[LDA] SnSi5GeC5 (Pm, monoclinic) (remark: doubtful: it includes the strain energy of another functional's geometry): energy of mixing from SnSi5Ge6 and SnSi5C6 in the Pm structure = 233.7 meV/atom
[MACE-MPA-0 (machine-learned potential)] MgCd3HgTe5 (Imm2, orthorhombic): volume = 36.5 Å³/atom
[PBE] IrTe2 (P-3m1), (10-10) surface, 10.2 Å film: work function = 4.74 eV; vs experimental value: IrTe2 (P-3m1): work function 5.3 eV (single crystal, (001) face, 298 K, photoemission secondary-electron edge)
[PBE] Ba2TiNbO6 (P4/mmm, tetragonal): lattice constant a = 4.075 Å, lattice constant c = 8.143 Å
[PW91] Ba2CaWO6 (I4/m, tetragonal), lanthanum atom occupying a barium lattice site, sublattice concentration 1/6 (remark: doubtful): net spin moment of the cell = 0.165 μB, largest spin moment on one atom = 0.041 μB
[optB88-vdW] InAlN2 (P3m1, trigonal), neutral vacancy on the nitrogen sublattice (next to 1 Al and 3 In), 36-atom simulation cell (remark: doubtful): net spin moment of the cell = 0.398 μB, largest spin moment on one atom = 0.021 μB
[r²SCAN] AlB5N6 (P31m) (remark: doubtful: it includes the strain energy of another functional's geometry): energy of mixing from AlN and BN in the P63mc structure = 143.5 meV/atom
[PBEsol] InGa2AlO6 (Cm, monoclinic), neutral vacancy on the oxygen sublattice (next to 2 Ga), supercell size: 30 atoms, reference: pure elements: defect formation energy = 3.99 eV